Calculated properties

compound	symmetry	case	functional	remark	result	observed
AgPb	-	(110) film, t ≈ 13 Å, outermost Ag atoms replaced with Li	DFT (PBE)	-	work function 3.57 eV	-
Ta4Nb4C7P	#44	-	PET-OMat-S (machine-learned potential)	-	volume 12.3 Å³ per atom	-
ordered Hf0.5Zr0.5C	#166	neutral V_C defect, supercell size: 28 atoms	WC	-	density of states within about 0.4 eV of the Fermi level 0.200 states/eV per atom	-
ordered Sn0.5Si0.25Ge0.25SeS	-	sheet	DFT-LDA	doubtful: it includes the strain energy of another functional's geometry	formation energy -0.33 eV per atom	-
Ge8CoSi23	#121	-	DFT (PBE)	doubtful	largest spin moment on one atom 0.657 μB	-
CoNi2RuSi8	#123	-	DFT (PBEsol)	doubtful: it includes the strain energy of another functional's geometry	formation energy -0.46 eV per atom	-
PbSi2Ge3	#156	-	DFT (PBE)	-	lattice constant a 4.123 Å; lattice constant c 10.36 Å	-
BN	P-6m2	sheet, 1 layer	hybrid DFT (HSE06)	-	calculated band gap 5.66 eV	BN (P-6m2): optical gap = 5.83 eV (film, 1 layer, UV-vis absorption)